Simulation summary

Ta2SiB3 in Cmcm by r2SCAN meta-GGA → shear modulus 203 GPa, Young's modulus 488 GPa
Ni8IrAl8Si2 in R3m, He_i center by r2SCAN meta-GGA → binding energy of one added He atom -1.59 eV, volume that one added He atom takes up 4.0 Å³
CaLuSi2 in P21/m by r2SCAN meta-GGA → net magnetic moment 0.00 μB per atom
Th5Be4Ga2Ge2Si3 (0 1 0) in Cmcm by r2SCAN meta-GGA → adsorption energy of whole H2 in r2SCAN -0.14 eV
Ti6BS13Cl in R3 by HSE06+D3 → formation energy -1.26 eV per atom
Ba2CdHfO5 in Pmma by r2SCAN meta-GGA → calculated band gap 1.48 eV
Ca6Bi2S3 in C2/m by r2SCAN+rVV10 → net magnetic moment 0.00 μB per atom
Be5TiN4 in R3m by r2SCAN meta-GGA → volume 7.2 Å³ per atom
TiW7Si13N28 in R3 by HSE06 hybrid DFT → calculated band gap with spin-orbit coupling 2.33 eV
Zr3Te7 in Pmmn by r2SCAN+rVV10 → net magnetic moment 0.00 μB per atom
Cs4NaSnWO3F9 (0001) in P3m1 by r2SCAN meta-GGA (remark: may be polar) → surface energy 0.31 J/m²
Ba2Nb4O7 in I4/mmm by GGA-PBEsol → calculated band gap 0.00 eV
La2NiGaO6 in C2/m by r2SCAN+U → shear modulus 63 GPa, Young's modulus 167 GPa
AgBi2Te4 in R-3m by DFT-LDA → formation energy -0.13 eV per atom
MnAuHg (2 1 1) in I4mm by r2SCAN meta-GGA → surface energy 0.89 J/m²
ZnBeS2 in Pna21 by HSE06 hybrid DFT → calculated band gap 4.66 eV
Heusler Co2TaAl by r2SCAN meta-GGA → largest atomic moment 1.18 μB, magnetisation 0.45 T, size of the spin polarisation at Fermi level 100 %, lead of parallel spins over the best other order 132 meV per magnetic atom [measured: ordered moment = 0.75 μB (for Co), saturation moment per atom = 0.375 μB (L2_1)]
NdB3N4 (10-12) in P-62c by r2SCAN meta-GGA → surface energy 1.61 J/m²
Cs4Zr15C12S6 in P-3 by r2SCAN+rVV10 (remark: the magnetic order is undecided) → net magnetic moment 0.00 μB per atom
SiBAsO6 in C2 by HSE06 hybrid DFT → calculated least direct gap 6.67 eV
Ti3NbC4 in I4/mmm by r2SCAN meta-GGA → volume 10.4 Å³ per atom
YCdAsSe in P3m1, V_Se⁰ center, Se-rich by r2SCAN+rVV10 → formation energy 3.77 eV
ZrNb2C2 in C2/m, V_C⁰ center by r2SCAN meta-GGA → change of the net moment by a vacancy 0.00 μB
Ti2MoB4C in P-6m2 by r2SCAN meta-GGA → net magnetic moment 0.00 μB per atom